{"compound": "tetragonal NaInSnO4", "space_group": "I-4, tetragonal", "method": "SCAN", "remark": "doubtful: it includes the strain energy of another functional's geometry", "formation energy [eV per atom]": -1.63}
{"compound": "tetragonal Mg4CuGa", "space_group": "I422, tetragonal", "method": "r2SCAN", "ρ [g/cm^3]": 3.372, "mean nearest-neighbour (NN) spacing [Å]": 2.730}
{"compound": "orthorhombic Al3BP3Sb", "space_group": "Pmm2, orthorhombic", "method": "HSE03+SOC", "atomic volume [Å³/atom]": 20.0}
{"compound": "trigonal Ge3Ga3Sb3SeS2", "space_group": "P31m, trigonal", "method": "MACE-MPA-0+D3(BJ) (machine-learned potential)", "lowest zone-center optical phonon frequency (negative if imaginary) [1/cm]": 33.07}
{"compound": "rhombohedral Sr2BiTaO6", "space_group": "R-3, rhombohedral", "method": "SevenNet-0 (machine-learned potential)", "Hill-averaged shear modulus GH [GPa]": 45.34, "Young's modulus (Voigt–Reuss–Hill average) [GPa]": 121.7, "elastic constant C11 [GPa]": 219.8, "elastic constant C12 [GPa]": 116.8, "elastic constant C13 [GPa]": 83.22, "elastic constant C33 [GPa]": 170.2}
{"compound": "monoclinic Ga6P3SbAs2", "space_group": "Cm, monoclinic", "method": "GFN1-xTB (tight binding)", "atomic volume [Å³/atom]": 23.9}
{"compound": "orthorhombic GaIn3Sb3As", "space_group": "Pmm2, orthorhombic", "method": "PBEsol", "remark": "without LO-TO splitting", "maximum zone-center phonon frequency (no LO-TO splitting) [1/cm]": 214}
{"compound": "orthorhombic Co2NbSi2", "space_group": "Fmmm, orthorhombic", "method": "PET-OMat-S (machine-learned potential)", "atomic volume [Å³/atom]": 12.9}
{"compound": "orthorhombic Ir5Pt", "space_group": "Cmmm, orthorhombic", "system": "-1% biaxial strain in the (001) plane", "method": "r2SCAN", "a-axis lattice constant [Å]": 3.817, "unit-cell edge length b [Å]": 11.49, "c lattice constant [Å]": 3.888, "ρ [g/cm^3]": 22.51, "mean nearest-neighbour (NN) spacing [Å]": 2.679, "shortest bond length from Ir to its first coordination sphere [Å]": 2.642}
{"compound": "tetragonal CaLaS2", "space_group": "P4/mmm, tetragonal", "method": "PET-MAD-S 1.6 (machine-learned potential)", "lowest zone-center optical phonon frequency (negative if imaginary) [1/cm]": 108.7}
{"compound": "rhombohedral In2Al3As4Bi", "space_group": "R3m, rhombohedral", "method": "optB88-vdW", "remark": "doubtful: it includes the strain energy of another functional's geometry", "formation energy [eV per atom]": -0.28}
{"compound": "FeAu", "space_group": "P4/nmm", "method": "PBEsol+SOC", "DOS within ~0.2 eV of EF [states/eV per atom]": 0.725, "maximum local spin moment [μ_B]": 2.621, "maximum absolute local orbital moment [μ_B]": 0.047, "experiment": "FeAu (P4/mmm): ordered moment = 2.5 μB (film, for Fe)"}
{"compound": "monoclinic Sr3Ca3CoCu2Al3", "space_group": "Cm, monoclinic", "system": "at 0.5 GPa", "method": "r2SCAN+rVV10", "atomic volume [Å³/atom]": 29.8}
{"compound": "tetragonal InAl2P2Bi", "space_group": "I-4m2, tetragonal", "method": "PBEsol", "formation energy [eV per atom]": -0.16}
{"compound": "2H delafossite silver aluminum oxide", "method": "WC", "atomic volume [Å³/atom]": 11.1, "experiment": "volume = 11.09 Å³/atom (diffraction)"}
{"compound": "triclinic Cu2InAlTe2Se2", "space_group": "P1, triclinic", "method": "PBEsol", "S-wave velocity of the polycrystalline material [km s⁻¹]": 2.076, "Debye temperature derived from elastic moduli [K]": 236.0}
{"compound": "cubic ordered Ge0.125Si0.875C", "space_group": "F-43m, cubic", "method": "PBEsol", "average electron effective mass [m0]": 0.31}
{"compound": "rhombohedral Mg2ScTaO6", "space_group": "R3, rhombohedral", "method": "r2SCAN", "remark": "without LO-TO splitting", "maximum zone-center phonon frequency (no LO-TO splitting) [1/cm]": 790}
{"compound": "tetragonal Ga3B4P7", "space_group": "I-4m2, tetragonal", "system": "-1% biaxial strain in the (100) plane", "method": "r2SCAN", "theoretical minimum direct energy gap [eV]": 0.461}
{"compound": "Sr2ZnO3", "space_group": "Immm", "method": "WC", "theoretical minimum direct energy gap [eV]": 1.252}
{"compound": "orthorhombic Al4NP3", "space_group": "Amm2, orthorhombic", "method": "PBEsol", "B0 [GPa]": 98}
{"compound": "KTlS2", "space_group": "P-6m2", "method": "TPSSh", "theoretical VBM–CBM gap [eV]": 2.08}
{"compound": "tetragonal Sc2SbO2", "space_group": "I4/mmm, tetragonal", "method": "OFR2", "DOS within ~0.2 eV of EF [states/eV per atom]": 0.119}
{"compound": "InGa3Sb4", "space_group": "R3m", "method": "r2SCAN", "ρ [g/cm^3]": 5.535, "mean nearest-neighbour (NN) spacing [Å]": 2.674, "a-axis lattice constant [Å]": 4.411, "c lattice constant [Å]": 43.32, "average of the 4 shortest interatomic distances from the Sb site [Å]": 2.704}
{"compound": "orthorhombic Rh2Sn3Pb", "space_group": "Fmm2, orthorhombic", "system": "at 12 GPa", "method": "r2SCAN+SOC", "atomic volume [Å³/atom]": 18.6}
{"compound": "monoclinic Cu2ZnSnSeS3", "space_group": "Cm, monoclinic", "method": "r2SCAN", "formation energy [eV per atom]": -0.55}
{"compound": "rhombohedral strontium hexafluorogermanate", "space_group": "R-3, rhombohedral", "method": "LDA", "average electron effective mass [m0]": 0.65}
{"compound": "TiMoN", "space_group": "Pmn21", "method": "PBEsol", "lowest zone-center optical phonon frequency (negative if imaginary) [1/cm]": 165.6, "dimensionless electron–phonon coupling λel-ph": 0.427, "conduction-electron mean free path at 300 K [nm]": 4.800}
{"compound": "tetragonal ZrMoIr6", "space_group": "P4/mmm, tetragonal", "method": "r2SCAN", "electrical resistivity at 300 K [μΩ cm]": 9.7}
{"compound": "ScZrPSe", "space_group": "R3m", "method": "PBEsol", "DOS within ~0.2 eV of EF [states/eV per atom]": 0.291, "average vF [10⁵ m/s]": 3.301, "Hill-averaged shear modulus GH [GPa]": 60.74, "Young's modulus (Voigt–Reuss–Hill average) [GPa]": 153.7, "elastic constant C11 [GPa]": 173.3, "elastic constant C12 [GPa]": 62.72}
{"compound": "tetragonal Ba2HgP2", "space_group": "I4/mmm, tetragonal", "method": "LAK", "theoretical VBM–CBM gap [eV]": 0.71}
{"compound": "monoclinic CuCl3", "space_group": "C2/m, monoclinic", "method": "r2SCAN+D3(BJ)", "remark": "not the ground state", "lowest zone-center optical phonon frequency (negative if imaginary) [1/cm]": 103.7}